DFT results

## NaRhO3 [Pnma]
r2SCAN meta-GGA results
largest atomic magnetic moment: 0.83 Bohr magnetons
magnetisation μ_0M: 0.44 T
Fermi-level spin polarization magnitude: 100 %
energy gain of the FM state over the most stable alternative spin configuration: 27 meV per magnetic atom

## Ba2 O7 Ru2 [C2]
r2SCAN meta-GGA results
net magnetization: 0.0 μB/atom

## Bi3 Hf3 Ir1 Rh2 [I-4m2]
GGA-PBE results
net magnetization: 0.0 μB/atom

## Nb5ReRu4 [R-3m]
GGA-PBE results
ΔE_f: -0.2 eV/atom

## Ag1 As2 Sm1 [Pnma]
PBEsol with Hubbard-I f levels results
computed E_g in the Hubbard-I limit (zero or 4f-level-limited): 0.0 eV

## As1 Cs2 K1 [P63/mmc]
r2SCAN+rVV10 results
bulk modulus K: 14 GPa

## KAlO2 [Pna21]
GGA-PBE results
mean atomic volume: 15 Å^3/atom
expt.: KAlO2 (Pbca): volume 14.35 Å³/atom (diffraction)

## half-Heusler YPtBi
r2SCAN meta-GGA results
volumetric mass density: 10.87 g/cm^3
formation energy ΔE_cp relative to the most competing phases: -183 meV atom⁻¹
cohesive energy: 5.20 eV/atom
density of states at the Fermi energy: 0.012 per eV per atom